Calculated properties

Ag5MgSr (space group I-4m2), -1.5% strain applied along the [001] axis / r2SCAN / volume per atom: 21 Å3/atom
ordered Al0.75Ga0.25P (space group Amm2) / PBEsol / volume per atom: 21 Å3/atom
Ag3SbTe4 (space group I-42m) / MACE-MPA-0 (machine-learned potential) / elastic modulus C44: 11.37 GPa / Poisson's ratio (Hill): 0.398 / longitudinal wave velocity of the polycrystalline aggregate: 2.801 km/s / transverse wave speed cT in a polycrystalline solid: 1.151 km/s / elastic-constant Debye temperature TD: 119.5 K
PtSr2H4 (space group I4/mmm) / LDA / volume per atom: 14 Å3/atom
Mg3Te2S (space group Cc), pressurized to 0.5 GPa / MACE-MPA-0 (machine-learned potential) / volume per atom: 30 Å3/atom
TaS2 (tantalum disulfide) (space group R-3m), -0.8% strain applied along the [1-100] axis / r2SCAN+D3(BJ) / frequency of the lowest Γ-point optical mode (negative values denote imaginary frequencies): 224.6 cm-1
Ag3SbO4 (space group P-43n), +1% strain applied along the [110] axis / PET-OMat-S (machine-learned potential) / energy relative to the unstrained structure: -0.022 meV per atom / uniaxial stress (tension positive): 0.178 GPa
PdNiTe4 (space group P2/m), +4.5% shear strain between [001] and [010] / r2SCAN+D3(BJ) / density of states N(E) averaged over approximately EF ± 0.2 eV: 0.462 states/eV per atom / energy relative to the unstrained structure: 6.533 meV per atom / shearing stress (τ): 2.039 GPa
Rb2MgThSe4 (space group P2/m) / PBEsol / transverse wave speed cT in a polycrystalline solid: 1.922 km/s / elastic-constant Debye temperature TD: 205.5 K
ScCsS2 (space group P63/mmc) / PET-MAD-S 1.6 (machine-learned potential) / bulk modulus B: 50 GPa
Al3PtMg3Si2 (space group P-62m) / PET-OMat-S (machine-learned potential) / elastic modulus C44: 41.45 GPa / Poisson's ratio (Hill): 0.288 / longitudinal wave velocity of the polycrystalline aggregate: 5.661 km/s / transverse wave speed cT in a polycrystalline solid: 3.089 km/s / elastic-constant Debye temperature TD: 395.3 K
RhVNb2 (space group P4/mmm) / LDA (remark: without LO-TO splitting) / maximum zone-center phonon frequency (no LO-TO splitting): 275 cm-1
In2Ga2AsSb3 (space group Pmm2) / SG4 / calculated Eg: 0.0 eV
Cu2MnSiSe4 (space group Fmm2) / PBEsol+DMFT / maximum long-time d-shell magnetic moment in the paramagnetic phase: 4.770 μ_B / largest instantaneous d-shell magnetic moment: 4.795 μ_B
SnCdMgS3 (space group P3m1), biaxially strained by -0.5% in the (11-20) plane / HSE06 / calculated Eg: 1.2 eV
pseudocubic Si3P4 (space group P-43m) / MACE-MPA-0+D3(BJ) (machine-learned potential) (remark: without LO-TO splitting) / maximum zone-center phonon frequency (no LO-TO splitting): 463 cm-1 [observed: Si3P4 (P-43m): highest zone-centre phonon 494 cm⁻¹ (nanostructure, infrared absorption)]